DFT results

## cubic BAs in No. 216, neutral interstitial lithium, 54 atoms/cell
GFN1-xTB (tight binding) results
computed maximum bandgap in the neighbourhood of the Fermi energy: 1.229 eV
computed energy gap between occupied and unoccupied states: 0.000 eV
experiment: undoped BAs (cubic, F-43m): band gap 1.81 eV

## Ge3Si3N8 in No. 174, neutral germanium-on-silicon antisite, 28 atoms/cell
LDA results
computed maximum bandgap in the neighbourhood of the Fermi energy: 3.219 eV
computed energy gap between occupied and unoccupied states: 3.219 eV

## MgZnO2 in No. 166, -1.6% in-plane biaxial strain, (0001)-oriented (pseudocubic {111})
HSEsol results
computed maximum bandgap in the neighbourhood of the Fermi energy: 4.181 eV
computed energy gap between occupied and unoccupied states: 4.181 eV
experiment: Mg0.5Zn0.5O (alloy): band gap 4.5 eV (film)

## Mg3ZnO4 in No. 65, neutral zinc monovacancy, 32 atoms/cell
LDA results
computed maximum bandgap in the neighbourhood of the Fermi energy: 3.640 eV
computed energy gap between occupied and unoccupied states: 0.000 eV

## Mg3Zn4O7 in No. 8, nitrogen atom occupying an oxygen lattice site (site 1 of 7), N doping level: 7.14%
HSEsol results
remark: doubtful
computed maximum bandgap in the neighbourhood of the Fermi energy: 1.561 eV

## 15R-SiC
PBE+D4 results
computed maximum bandgap in the neighbourhood of the Fermi energy: 1.955 eV
computed energy gap between occupied and unoccupied states: 1.955 eV
experiment: band gap 3.0 eV (15R, indirect)

## HfZr2GeO8 in No. 6, neutral interstitial lithium, 24 atoms/cell
PBE results
computed maximum bandgap in the neighbourhood of the Fermi energy: 3.511 eV
computed energy gap between occupied and unoccupied states: 0.000 eV

## Ga5PAs4 in No. 8, tin atom occupying an arsenic lattice site (site 3 of 4), substitution level 1/12
MS2 results
computed maximum bandgap in the neighbourhood of the Fermi energy: 0.522 eV
computed energy gap between occupied and unoccupied states: 0.000 eV
experiment: undoped Ga5PAs4 (alloy, F-43m): band gap 1.62 eV (300 K)

## Ba2AgSb in No. 225
PBE+D3(BJ) results
computed maximum bandgap in the neighbourhood of the Fermi energy: 0.257 eV
computed energy gap between occupied and unoccupied states: 0.257 eV

## Ti2Si3C5 in No. 160
HSE06 results
computed maximum bandgap in the neighbourhood of the Fermi energy: 1.703 eV
computed energy gap between occupied and unoccupied states: 1.703 eV

## GeSi2 in No. 164, carbon atom occupying a germanium lattice site, substitution level 1/8
HSEsol results
computed maximum bandgap in the neighbourhood of the Fermi energy: 0.682 eV
computed energy gap between occupied and unoccupied states: 0.682 eV

## MgZn2Te3 in No. 25, neutral zinc self-interstitial, 24 atoms/cell
PBE results
computed maximum bandgap in the neighbourhood of the Fermi energy: 0.449 eV
computed energy gap between occupied and unoccupied states: 0.403 eV

## CaMgTe2 in No. 156, neutral magnesium self-interstitial, +1.2% biaxial strain in the (0001) plane, 36-atom supercell
HSE06@PBE results
computed maximum bandgap in the neighbourhood of the Fermi energy: 1.544 eV
computed energy gap between occupied and unoccupied states: 0.803 eV

## Ba2CaWO6 in No. 87
PBEsol results
computed maximum bandgap in the neighbourhood of the Fermi energy: 2.949 eV
computed energy gap between occupied and unoccupied states: 2.949 eV
experiment: optical gap 3.6 eV (at room temperature, from the onset of optical absorption)

## rock-salt LiCl in Fm-3m, Zn substituting for Li, 1 in 27
r2SCAN+D3(BJ)-ATM results
computed maximum bandgap in the neighbourhood of the Fermi energy: 4.050 eV
computed energy gap between occupied and unoccupied states: 0.797 eV
experiment: undoped LiCl (Fm-3m): band gap 9.4 eV

## AsSb3STe2Se3 in Cm
PBEsol results
computed maximum bandgap in the neighbourhood of the Fermi energy: 0.311 eV
computed energy gap between occupied and unoccupied states: 0.311 eV

## InGaAlAs3 in No. 44, neutral gallium monovacancy, 30 atoms/cell
PBE+D3 results
computed maximum bandgap in the neighbourhood of the Fermi energy: 0.394 eV
computed energy gap between occupied and unoccupied states: 0.000 eV

## GaScAl2O6 in No. 44, phosphorus atom occupying an oxygen lattice site (next to 2 Al and 1 Sc), substitution level 1/24
rSCAN results
computed maximum bandgap in the neighbourhood of the Fermi energy: 1.080 eV
computed energy gap between occupied and unoccupied states: 1.080 eV

## Sc3InN4 in No. 139, carbon atom occupying a nitrogen lattice site (next to 2 In and 4 Sc), C doping level: 25%
r²SCAN results
computed maximum bandgap in the neighbourhood of the Fermi energy: 0.389 eV
computed energy gap between occupied and unoccupied states: 0.000 eV

## YLuSe2F2 in No. 166, zirconium atom occupying a lutetium lattice site, substitution level 1/4
PBEsol0 results
computed maximum bandgap in the neighbourhood of the Fermi energy: 2.043 eV
computed energy gap between occupied and unoccupied states: 0.000 eV

## Cd3SeTe2 in No. 156, neutral tellurium-on-selenium antisite (site 2 of 2), 36 atoms/cell
LDA results
computed maximum bandgap in the neighbourhood of the Fermi energy: 0.204 eV
computed energy gap between occupied and unoccupied states: 0.204 eV

## SnSi4C5 in No. 8, neutral carbon-on-silicon antisite (site 1 of 4), 30 atoms/cell
HSE06 results
computed maximum bandgap in the neighbourhood of the Fermi energy: 1.760 eV
computed energy gap between occupied and unoccupied states: 1.760 eV

## InGa3Te2Se2 in No. 156, neutral tellurium monovacancy (next to 3 Ga), 32 atoms/cell
HSE06 results
computed maximum bandgap in the neighbourhood of the Fermi energy: 0.347 eV
computed energy gap between occupied and unoccupied states: 0.347 eV

## chalcopyrite ZnGeP2 in No. 122, neutral zinc monovacancy, 32 atoms/cell
LDA results
computed maximum bandgap in the neighbourhood of the Fermi energy: 1.043 eV
computed energy gap between occupied and unoccupied states: 0.000 eV
experiment: undoped ZnGeP2 (I-42d): band gap 2.2 eV